DFT-PBEsol run on Al3As2Sb (space group Cm), +2% biaxial strain in the (001) plane finished: average electron effective mass = 0.36 m_0
DFT-PBEsol run on Ni3Co4Mn (space group No. 115), uniaxial strain ε = -1% along [001] finished: calculated electronic band gap = 0.00 eV
DFT-PBEsol run on Ga3P2As (space group P3m1), +1.6% biaxial strain in the (0001) plane finished: calculated lowest direct band-gap energy E_dir = 1.000 eV
DFT-PBEsol run on Zn3CaO4 (space group No. 160) finished: direction-averaged hole mass m_h (harmonic mean) = 0.998 m_0
DFT-PBE run on Zr6Pd6NiSi16 (space group Fm-3m) finished: length of lattice vector a = 12.21 angstrom
DFT (LDA) run on NiZrGe2 (space group No. 31), ε_biax = +2% in the (010) plane finished: calculated electronic band gap = 0.00 eV
DFT-PBE run on VScC2 (space group No. 166), ε_biax = +2.4% in the (10-10) plane finished: out-of-plane strain normal to (10-10) = -1.452 %
DFT-PBE run on ZnMgF4 (space group No. 65), uniaxial strain ε = +1.6% along [010] finished: calculated lowest direct band-gap energy E_dir = 5.101 eV
PET-OMAD-S (machine-learned potential) run on Ba2Sb (space group No. 62) (remark: without LO-TO splitting) finished: highest phonon wavenumber at q = 0 (without LO–TO splitting) = 112 cm^-1
DFT-PBE run on TaNb4CN4 (space group Amm2), +2.25% shear strain between [010] and [100] finished: average DOS within approximately ±0.2 eV of the Fermi level = 0.334 states/eV per atom, strain energy = 3.252 meV atom⁻¹, τ_shear = 4.196 GPa
DFT-PBE run on CdHg2SeTe2 (space group No. 119), using the Hg2ZnSeTe2 cell parameters finished: avg. NN distance r_NN = 2.736 angstrom, Cd-site bond length averaged over the 4 nearest neighbours = 2.792 angstrom
SevenNet-l3i5 (machine-learned potential) run on AlGaInAs3 (space group No. 8) finished: formation energy from the elements = -0.36 eV atom⁻¹
DFT-PBE run on TiNbCAl (space group No. 160), using the TiNbCSi cell parameters finished: average DOS within approximately ±0.2 eV of the Fermi level = 0.353 states/eV per atom, mean carrier speed at the Fermi energy = 3.324 10⁵ m/s
PBE+D3 run on 4H-tin disulfide (space group No. 186) finished: calculated lowest direct band-gap energy E_dir = 1.502 eV [experimental value: SnS2 (P-3m1): smallest direct gap = 2.88 eV (optical measurement)]
SevenNet-l3i5 (machine-learned potential) run on TiZrSr2O6 (space group No. 123) finished: V/N = 13.5 A^3/atom
DFT-PBE run on hcp palladium (space group No. 194) finished: wavenumber of the lowest-lying optical phonon at the Brillouin zone centre (negative if imaginary) = 64.39 cm^-1